Volume, by material and method

C5H8N6O (P-1): calculated: r²SCAN+rVV10 8.52 Å³/atom | experiment: 8.87 Å³/atom (298 K, diffraction); 8.69 Å³/atom (98 K, diffraction)
Mn2B (I4/mcm): calculated: HSEsol 8.193 Å³/atom; HSE06 8.346 Å³/atom; LDA 8.302 Å³/atom; CHGNet 0.3.0 (machine-learned potential) 8.846 Å³/atom; PBE 8.85 Å³/atom | experiment: 9.29 Å³/atom (diffraction)
C6H10N2O2 (P-1): calculated: r²SCAN+rVV10 7.94 Å³/atom | experiment: 8.37 Å³/atom (diffraction)
Cr3Ga (Pm-3n): calculated: MACE-MPA-0 (machine-learned potential) 12.27 Å³/atom; PBEsol 11.66 Å³/atom; LDA 11.34 Å³/atom; PBE 12.1 Å³/atom; r2SCAN 14.34 Å³/atom | experiment: 12.58 Å³/atom (diffraction)